First-principles data

r2SCAN meta-GGA run on AlAuTe2 [I-42d] finished: mean atomic volume = 29.9 Å^3/atom
HSE06 hybrid DFT run on Cs2GeSbS4I [P21] finished: theoretical band-gap energy = 2.74 eV
r2SCAN meta-GGA run on TiIrBi [F-43m] (remark: with spin-orbit coupling) finished: decomposition energy (negative if stable) = 137 meV per atom
r2SCAN meta-GGA run on CdTl2GeTe4 [I-42m] finished: net magnetic moment μ = 0.00 μ_B/atom
r2SCAN meta-GGA run on Co2ScB2 [Fddd] finished: net magnetic moment μ = 0.00 μ_B/atom
an independent-particle absorption spectrum (r2SCAN, shifted to HSE06's gap) run on Ta2AlO6 [P42/mnm] (remark: by direct transitions alone, 0.07 eV above the indirect gap) finished: optical absorption edge taken at α = 1 μm⁻¹ = 1.54 eV
r2SCAN+rVV10 run on Th(TeO3)2 [P21/c] finished: volumetric mass density = 6.81 g/cm3, decomposition energy (negative if stable) = -19 meV per atom, atomisation energy per atom = 5.34 eV per atom; vs expt.: Th(TeO3)2 (cubic): density = 5.95 g/cm³ (X-ray density, powder X-ray diffraction)
r2SCAN+U run on AlV(BO3)2 [R-3] finished: shear modulus = 123 GPa, Young's modulus of elasticity = 310 GPa
HSE06 hybrid DFT run on calciborite (CaB2O4) finished: theoretical band-gap energy = 7.91 eV
Boltzmann equation in PET-MAD, on a structure that the potential relaxed and DFT didn't run on CuTlO [R-3c], temperature: 300 finished: mean relative phonon linewidth at 300 K (BTE, machine-learning potential) = 22.00 %
r2SCAN meta-GGA run on Fe4Ta3Hf2Sr2Sb5S2 [I-4m2] finished: mean atomic volume = 20.4 Å^3/atom
HSE06 hybrid DFT run on Pd3Zr3Sb4 [I-43d] finished: theoretical band-gap energy = 0.83 eV
r2SCAN+rVV10 run on Zn2BF4As [C2] finished: volumetric mass density = 3.77 g/cm3, decomposition energy (negative if stable) = 11 meV per atom, atomisation energy per atom = 4.11 eV per atom
r2SCAN+U run on AgCu3V4O12 [R3] finished: mean atomic volume = 9.7 Å^3/atom; vs expt.: AgCu3V4O12 (Im-3): volume = 9.64 Å³/atom (300 K, diffraction)
r2SCAN+rVV10 run on Nb2NiSe6 [P-3m1] (remark: the magnetic order is undecided) finished: largest atomic magnetic moment = 0.46 Bohr magnetons, magnetisation μ_0M = 0.00 T, magnitude of the spin polarization at the Fermi level = 0.00 %, FM stabilisation energy against the most favourable competing order = -1 meV per magnetic atom
DFT (PBEsol) run on ScSrSi [P4/nmm] finished: net magnetic moment μ = 0.00 μ_B/atom
r2SCAN+U run on beta-MoAg2O4 finished: bulk modulus B_0 = 84 GPa
DFT (PBEsol) run on Zn2Sc [P63/mmc] finished: net magnetic moment μ = 0.00 μ_B/atom
r2SCAN meta-GGA run on SnBiSbO6 [P312], (11-22) surface finished: surface energy γ = 0.95 J/m^2
a photodiode's simulation (drift-diffusion, with HSE06's gap and carriers and r2SCAN+rVV10's spectrum) run on GeAs4Se8 [F-43m] finished: photodetector bandwidth = 15.14 GHz, efficiency-bandwidth product = 9.11 GHz, photocurrent density at saturation = 11126.1 A/cm², photodiode quantum efficiency (QE) at 850 nm = 60 %
r2SCAN meta-GGA run on FeIr [Pm-3m] finished: bulk modulus B_0 = 258 GPa
r2SCAN meta-GGA run on SrLiO [P4/nmm] finished: bulk modulus B_0 = 49 GPa
an index that was given by hand run on Co3PtAl4 [P4/mmm], gap: HSE06 (remark: with an index that was given by hand) finished: mask's best-focus shift between two pitches = 11.5 nm, thickness for OD 3 at 193 nm = 55 nm, dense L/S contrast of the mask = 93.4 %, thin-film refractive index (n) at λ = 193 nm = 1.20, k_film(193 nm) = 2.01
r2SCAN meta-GGA run on ZrY2Sr6N6 [P-31m] finished: volumetric mass density = 4.56 g/cm3, decomposition energy (negative if stable) = 72 meV per atom, atomisation energy per atom = 4.70 eV per atom, Fermi-level density of states = 0.26 per eV per atom
r2SCAN+rVV10 run on MgCs2Te2 [Cmc21] finished: volumetric mass density = 4.14 g/cm3, decomposition energy (negative if stable) = 107 meV per atom, atomisation energy per atom = 2.86 eV per atom
r2SCAN meta-GGA run on PdBe5Te6 [P42/mmc] finished: formation energy per atom = -0.43 eV per atom
HSE06 hybrid DFT run on Ag2MgSiO4 [I-4] finished: HSE06 minimum direct CB1–CB2 splitting near the CBM = 4.47 eV
r2SCAN meta-GGA run on GaZnMg2 [I4/mcm], (411) surface finished: workfunction = 3.81 eV
r2SCAN meta-GGA run on SnAlAuTe4 [I-4] finished: volumetric mass density = 6.10 g/cm3, decomposition energy (negative if stable) = 23 meV per atom, atomisation energy per atom = 3.05 eV per atom
r2SCAN meta-GGA run on FeMnGdO5 [Pbam] finished: mean atomic volume = 11.2 Å^3/atom
r2SCAN meta-GGA run on SnRhSbO6 [P42nm], temperature: 300 finished: LTC in the direction of easiest heat flow at 300 K from the phonon Boltzmann equation at the r2SCAN level = 43.56 W m-1 K-1, average lattice thermal conductivity κ_L at 300 K without isotope scattering (Boltzmann transport equation, r2SCAN) = 35.59 W m-1 K-1, four-phonon contribution to the total scattering rate of heat-carrying phonons at 300 K (BTE, r2SCAN) = 5.7 %, thermal-conductivity-weighted median phonon mean free path at 300 K from r2SCAN BTE calculations = 98.0 nm, κ_ph,a (300 K, r2SCAN BTE) = 29.90 W m-1 K-1, κ_L along b at 300 K (r2SCAN, phonon BTE) = 29.90 W m-1 K-1
DD-r2SCANH with spin-orbit coupling run on AlZnBS4 [I-4] finished: smallest vertical gap relative to the band gap E_g, both from DD-r2SCANH = 0.03 eV